First-principles data

At the r²SCAN level, ordered Al₁.₅Ga₀.₅Se₃ (Cm, no. 8) shows a mean nearest-neighbour (NN) distance of gallium for a coordination number of 4 of 2.432 angstrom and a mean nearest-neighbour (NN) distance of aluminum for a coordination number of 4 of 2.412 angstrom.
At the r²SCAN level, intermetallic ScZr₃ (P4/mmm, no. 123) (remark: without LO-TO splitting) shows a top zone-centre optical mode of 167 cm^-1.
According to SevenNet-l3i5 (machine-learned potential), C40 CrSi2 (P6222) has an E_f of -0.39 eV atom⁻¹. Experiment gives CrSi2 (P6222) a formation enthalpy of -24 kcal/mol, or -0.347 eV/atom (C40).
According to rev-vdW-DF2, intermetallic Ta₃In (P4/mmm, no. 123) has an electronic DOS in a window of about ±0.2 eV centered on the Fermi energy of 0.556 states/eV per atom, a mean carrier speed at the Fermi energy of 3.649 10⁵ m/s, a modulus of rigidity (Hill average) of 76.10 GPa, a Young's modulus (Voigt–Reuss–Hill average) of 196.8 GPa, an elastic constant C11 of 239.3 GPa and an elastic constant C12 of 140.1 GPa.
At the MACE-MPA-0 (machine-learned potential) level, manganese aluminum telluride (MnAlTe) (F4̄3m, no. 216) (remark: not the ground state) shows an elastic constant C11 of 11.12 GPa, an elastic constant C12 of 36.34 GPa and an elastic constant C44 of -248.1 GPa.
According to WC, tungsten indium gallium oxide (W₂InGaO₈) (Imm2, no. 44) has an electronic DOS in a window of about ±0.4 eV centered on the Fermi energy of 0.446 states/eV per atom.
According to GGA-PBEsol, rutile-type SiO₂ has a lowest Γ-point phonon frequency excluding acoustic modes (imaginary reported as negative) of 216.4 cm^-1, a κl,avg (300 K) of 81.50 W/m-K, a lattice thermal conductivity κ⊥ (normal to c) at 300 K of 62.84 W/m-K, a lattice thermal conductivity parallel to c (300 K) of 118.8 W/m-K and a mean phonon thermal conductivity κph at 300 K, excluding phonon-isotope scattering of 83.27 W/m-K. Experimentally, it has a thermal conductivity of 80 W/(m K) (single crystal, 295 K, time-domain thermoreflectance).
According to PET-OMat-S (machine-learned potential), GaIn₆P₃As₄ (R3m, no. 160) has an E_f of -0.24 eV atom⁻¹.